* Sb4SeTe5 (C2/m), 2D sheet, 2 layers: r2SCAN+D3(BJ) cleavage energy E_cl 0.33 J/m2
* copper germanium telluride(100) (Imm2), 4.3 Å film: rev-vdW-DF2 electron affinity 4.08 eV
* wurtzite aluminum phosphide(10-10), 16.7 Å film: r²SCAN calculated VBM–CBM gap 2.15 eV [experiment: bulk AlP (F-43m): band gap = 2.45 eV (300 K, indirect absorption edge)]
* SnSeS (Imma), (110) surface, 8.0 Å film: HSE06@PBE electron affinity 4.87 eV
* Ge7Sn (P3m1), P_Ge center (site 6 of 7), 1 in 28: PBE calculated energy separation between the highest filled and lowest empty states 0.000 eV
* SrZn2Ag (P4/mmm), (110) surface, 4.9 Å film: RPBE (remark: doubtful: it includes the strain energy of another functional's geometry) surface formation energy 0.15 J/m2
* V4Co2Ni2Si3Ge (Fmm2): BLYP largest on-site spin moment 0.585 μ_B
* half-Heusler MnIrSb, Sb_i^0 center, 24-atom cell: RPBE D(E) averaged from about 0.4 eV below to about 0.4 eV above E_F 0.461 states/eV per atom, spin polarisation near the Fermi level 26.44 %, net spin magnetisation per cell 28.14 μ_B, largest on-site spin moment 3.615 μ_B
* GeSi3C3Sn (P3m1), Ga_Si center (next to 1 C), 1 in 12: PBE+D3 D(E) averaged from about 0.4 eV below to about 0.4 eV above E_F 0.126 states/eV per atom
* TaMoS2Se2 (P3m1), v_Mo^0 center, 24-atom cell: PBE+D3(BJ) average outward displacement of the defect's nearest neighbors 0.025 Å, largest host-atom relaxation distance 0.439 Å
* TaSiC2 (P63mc), (10-10) surface, 11.1 Å film: PBEsol D(E) averaged from about 0.2 eV below to about 0.2 eV above E_F 0.223 states/eV per atom
* Al2GaInSb4 (Pmm2), v_Sb^0 center (next to 2 Al and 2 In), 32-atom cell: PBEsol (remark: doubtful: the moment doesn't fit the electron count, so bands are partly filled on this k-mesh) net spin magnetisation per cell 0.849 μ_B, largest on-site spin moment 0.050 μ_B